Computed values

When the (10-10) surface of Nb2FeCo3 in P63/mmc is calculated with r2SCAN, the surface energy is 2.75 J/m². When BiPd$_2$Se in P$\bar{6}$m2, #187 is calculated with r2SCAN+rVV10, the magnetic moment is 0.00 μ_B/atom. When Au$_2$Pd$_3$ in C2/m, #12 is calculated with r2SCAN, the theoretical density is 14.84 g/cc, the E$_{compound}$ − E$_{competing}$ phases is 6 meV/atom, the cohesive energy E$_c$ is 3.89 eV per atom and the D(E$_F$) is 1.01 per eV per atom. We ran B3LYP on Mg8Hg7SnO16 in C2/m and found that its atomic volume is 13.9 Å³ per atom. When Mo$_2$Nb$_2$Ta(110) in I4/mmm, #139 is calculated with r2SCAN (remark: on (110), nearest to Mo and Nb), the r2SCAN activation energy for dissociation of adsorbed H$_2$O is 0.19 eV, the TS energy for H$_2$O bond scission calculated with the r2SCAN meta-GGA is -0.49 eV and the r2SCAN energy of H$_2$O fragments coadsorbed on neighboring sites is -2.91 eV. As measured, Mg2C3 (Pnnm) has a density of 2.21 g/cm³ (X-ray density). We ran HSE06 on magnesium sesquicarbide (Mg$_2$C$_3$) in Pnnm, #58 and found that its calculated minimum direct band gap is 3.54 eV, its theoretical density is 2.24 g/cc and its E$_{compound}$ − E$_{competing}$ phases is 162 meV/atom. Experimentally, CoSi (P213) has a work function of 4.87 eV (polycrystal). We ran r2SCAN on FeSi-type cobalt monosilicide(110) (no spin) and found that its work function Φ is 5.06 eV. We ran BEEF-vdW, on RPBE's structures on Al$_3$Zr$_3$C$_5$(0001) in P6$_3$/mmc, #194 and found that its ΔE_CO* (BEEF-vdW) is -1.44 eV. We ran HSE06 on scheelite-type sodium yttrium molybdate in I$\bar{4}$, #82 and found that its calculated E$_g$ is 4.67 eV. When Bi$_2$Se$_3$O$_{10}$ in C2/c, #15 is calculated with r2SCAN+rVV10, the bulk modulus B is 43 GPa. In the lab, SrAgBi (P63/mmc) shows a volume of 29.10 Å³/atom (diffraction). When SrAgBi in P63/mmc is calculated with r2SCAN+rVV10, the atomic volume is 29.5 Å³ per atom. We ran r2SCAN on the (0001) surface of Ti9C2O4 in P-3c1 and found that its work function Φ is 4.16 eV. When GaAgCa$_2$ in Amm2, #38 is calculated with r2SCAN, the theoretical density is 4.06 g/cc, the E$_{compound}$ − E$_{competing}$ phases is 46 meV/atom, the cohesive energy E$_c$ is 2.84 eV per atom and the D(E$_F$) is 0.83 per eV per atom. We ran HSEsol on Zn$_{16}$Cd$_{15}$MgSe$_{32}$ in I$\bar{4}$m2, #119 and found that its calculated E$_g$ is 1.82 eV. Measurements on CoSb3 (Im-3) find a band gap of 0.23 eV (skutterudite). We ran HSE06 on CoSb3 in Im-3 and found that its calculated minimum direct band gap is 0.79 eV and its calculated energy gap including spin-orbit interaction is 0.62 eV. Experimentally, Cd0.25Zn0.75S (alloy, P63mc) has a band gap of 3.2 eV (film, optical absorption). When ordered Cd$_{0.25}$Zn$_{0.75}$S in I$\bar{4}$2m, #121 is calculated with HSE06+D3, the calculated minimum direct band gap is 3.04 eV, the calculated energy gap including spin-orbit interaction is 3.01 eV, the theoretical density is 4.44 g/cc and the E$_{compound}$ − E$_{competing}$ phases is 9 meV/atom.